formula, space group, case, method, remark, result, experiment
trigonal Hg2 Mg1 O3, P-3m1, -, WC, -, density of states within about 0.2 eV of the Fermi level 0.230 states/eV per atom, -
tetragonal Li2 Na1 S4 Ta1, P-42m, biaxially strained by +1.5% in the (001) plane, PBEsol, without LO-TO splitting, top optical phonon 441 cm-1, -
L12-ordered Fe3Pt, -, biaxially strained by +2.4% in the (110) plane, PBEsol, -, calculated band gap 0.00 eV, -
tetragonal Al2 In1 N3, I-4m2, biaxially strained by +1% in the (001) plane, vdW-DF-cx, -, calculated band gap 1.72 eV, -
orthorhombic Hg1 Mg1 O2, Pmmn, -, MACE-MPA-0 (machine-learned potential), without LO-TO splitting, top optical phonon 547 cm-1, -
rhombohedral In5 P1 Sb4, R3m, biaxially strained by +3% in the (0001) plane, PBEsol, -, "density of states within about 0.2 eV of the Fermi level 0.072 states/eV per atom; energy relative to the unstrained cell 15.94 meV/atom; mean in-plane stress, positive in tension 2.482 GPa", -
orthorhombic Cu2 Ga1 In1 S2 Se2, Fmm2, -, M08-HX, -, calculated band gap 3.71 eV, "Cu2 Ga1 In1 S2 Se2 (alloy, I-42d): band gap = 1.56 eV (nanostructure, 295 K, optical absorption)"
rhombohedral S5 Se1 Zn6, R3m, -, PBEsol, -, lowest optical phonon at the zone centre (negative if imaginary) 38.50 cm⁻¹; mean lattice thermal conductivity at 300 K 18.67 W/(m K); lattice thermal conductivity across the c axis at 300 K 20.65 W/(m K); lattice thermal conductivity along the c axis at 300 K 14.71 W/(m K); mean lattice thermal conductivity at 300 K with a single isotope of each element 19.77 W/(m K), -
Mg2LaCuP3, P63/mmc, -, HSE06, -, volume 22.2 Å³/atom, -
CsNaZnO2, C2/c, -, SevenNet-0 (machine-learned potential), -, energy of formation -1.35 eV/atom, -
orthorhombic C6 Pb1 Si5, C222, -, PET-OMAD-S (machine-learned potential), -, shear modulus (Hill average) 132.2 GPa; Young's modulus (Hill average) 322.7 GPa; Poisson's ratio (Hill average) 0.220; longitudinal speed of sound in a polycrystal 8.503 km/s; transverse speed of sound in a polycrystal 5.092 km/s; elastic Debye temperature 745.5 K, -
half-Heusler NbIrGe, F-43m, -, optB88-vdW, -, energy of formation -0.57 eV/atom, -
rhombohedral Ge1 S1 Sc2, R-3m, -, PBEsol, -, lowest optical phonon at the zone centre (negative if imaginary) 189.5 cm⁻¹, -
orthorhombic Al3 Ga1 N3 P1, Amm2, at a pressure of 1.5 GPa, LDA, -, volume 12.4 Å³/atom, -
tetragonal As2 Au1 Cu5, I4/mmm, -, r2SCAN, -, volume 24.2 Å³/atom, -
tetragonal S1 Sc2, I4/mmm, -, optB86b-vdW, -, density of states within about 0.2 eV of the Fermi level 0.787 states/eV per atom, -